Calculated properties

Crystal & Symmetry & Case & Theory & Remark & Theoretical energy band gap [eV] & experiment \\
\hline
WZ GaAs & - & -3% biaxial strain in the (11-20) plane & LDA+SOC & - & 0.23 & unstrained GaAs (zincblende, F-43m): band gap 1.42 eV (300 K, spectroscopic ellipsometry) \\
tantalum cobalt boride (TaCo$_2$B$_4$) & Immm & - & LDA (VWN) & - & 0.00 & - \\
C$_4$H$_{16}$Cl$_6$N$_2$Pt & Immm & -2.4% uniaxial strain along [100], other dimensions held & LDA & - & 1.97 & - \\
vanadium zirconium sulfide (V$_4$ZrS$_{10}$) & P-3m1 & -3% biaxial strain in the (0001) plane, other dimensions held & LDA & - & 0.00 & - \\
cesium sodium zinc sulfide (CsNaZnS$_2$) & C2/c & - & r2SCAN0 & - & 4.54 & - \\
molybdenum niobium tin sulfide (Mo$_2$NbSnS$_8$) & Amm2 & - & HISS & - & 0.00 & - \\
strontium nickel palladium selenide (Sr$_2$NiPdSe$_4$) & C2/m & - & r²SCAN & doubtful: the gap is so narrow that the bands may be crossed or inverted & 0.13 & - \\
Ta2IrNi8 & C2/m & +1.5% biaxial strain in the (001) plane & HSE & - & 0.00 & - \\